crystal; symmetry; theory; r2SCAN starting-point direct band gap [eV]; experiment
orthorhombic PbBrCl (lead bromochloride); Pnma, no. 62; r²SCAN; 4.07; -
orthorhombic silicon diphosphide; Pnma, no. 62; r²SCAN; 1.62; smallest direct gap = 2.26 eV (orthorhombic layered, polarisation-resolved reflectance contrast)
triclinic BaS2O7 (barium pyrosulfate); P1, no. 1; r²SCAN; 6.26; -